compound & space group & system & experiment & method & remark & calculated E$_{gap}$ [eV] \\
\hline
Zn$_{2}$SiGePAs$_{3}$ & #1 & - & - & PBEsol+SOC & - & 0.72 \\
SnSi$_{5}$ & #119 & uniaxial strain ∥ [001]: +3%, transverse dimensions constant & - & MS2 & - & 0.69 \\
RbCrS$_{2}$ & #160 & -2% (10$\bar{1}$0) biaxial strain & - & rVV10+U & - & 1.47 \\
VRuP & #216 & at the lattice parameters of VRuAs & - & HSE06 & - & 1.18 \\
CaCu4In & F-43m & - & - & HSE06 & - & 0.00 \\
PbZrO$_{3}$ (lead(II) zirconate) & #167 & at the lattice parameters of BaZrO$_{3}$ & - & HSE06 & doubtful: two programs disagree under PBEsol & 3.78 \\
Mg$_{2}$NiPd & #225 & at the lattice parameters of Mg$_{2}$NiCu & - & HSE06 & - & 0.00 \\
InB4PAs4 & I-4 & - & - & RS-DDH+SOC & - & 1.61 \\
SnPb$_{2}$CGe$_{2}$ & #119 & - & - & HSE06 & - & 0.00 \\
AlVO4 & F-43m & at 6 GPa & - & HSE12s & - & 5.50 \\
TaNb$_{3}$AsBi$_{3}$ & #25 & -2.4% axial strain in the [010] direction & - & optB86b-vdW & - & 0.00 \\
HgZn$_{3}$S$_{2}$Se$_{2}$ & #35 & - & - & GW (G0W0 from PBEsol) & - & 1.60 \\
PbSiS4 & No. 82 & - & - & HSE06 & - & 1.87 \\
Ba2RhTaO6 & Fm-3m & - & - & PBE0-1/3 & - & 4.82 \\
BaCaIr$_{2}$Ge$_{6}$ & #38 & pressure: 9 GPa & - & HSEsol+SOC & - & 0.00 \\
Rb$_{2}$KAu$_{3}$Bi$_{2}$ & #166 & pressure: 2 GPa & - & DD-r2SCANH+SOC & - & 1.31 \\
TaCu$_{2}$Al$_{3}$ & #123 & at the lattice parameters of TaCu$_{2}$Zn$_{3}$ & - & M06-SX & - & 0.00 \\
Ba2GeO4 & I4/mmm & -1% uniaxial strain along [001] & - & HISS & - & 5.36 \\
AgCuSn & #44 & - & - & HSE06 & - & 0.00 \\
BaPdSn & #194 & at the lattice parameters of BaCuSn & - & HSE06 & - & 0.00 \\
BaMgS$_{2}$O$_{8}$ & #148 & +2.4% (10$\bar{1}$0) biaxial strain & - & HSE12 & - & 8.47 \\
W3MoSe8 & P-6m2 & -1.2% biaxial strain in the (0001) plane & - & GFN1-xTB (tight binding) & doubtful: it relaxed to a cell whose proportions differ from the given one's by over 8% & 1.12 \\
Ta$_{2}$VCN$_{2}$ & #40 & - & - & PBEsol+DMFT & - & 0.00 \\
Li$_{2}$Cu$_{3}$Ni$_{3}$ & #69 & - & - & HSE06 & - & 0.00 \\
α-elemental bismuth & - & uniaxial strain ∥ [1$\bar{1}$00]: +3%, transverse dimensions constant & unstrained Bi (R-3m): smallest direct gap 0.01 eV (0 K, L-point gap of a semimetal, indirect band overlap) & r2SCAN & - & 0.00 \\
KNa2Sb & Fm-3m & - & band gap 1.0 eV & HSE12 & - & 1.63 \\
Nb3MoS5Se3 & P3m1 & - & - & PBEsol+DMFT & - & 0.00 \\
ScSbO$_{4}$ & #65 & - & - & HSEsol & - & 3.27 \\
TaPd3Si2 & P4/mmm & - & - & HISS & - & 0.00 \\
NiIn$_{2}$ & #140 & at the lattice parameters of IrIn$_{2}$ & - & r2SCAN & - & 0.00 \\
HfH$_{2}$SeS & #12 & - & - & HSEsol & - & 1.32 \\
beta-tungsten diphosphide & - & -2% (100) biaxial strain & unstrained WP2 (Cmc21): band gap 0 eV (a metal, no gap) & mTASK & - & 0.00 \\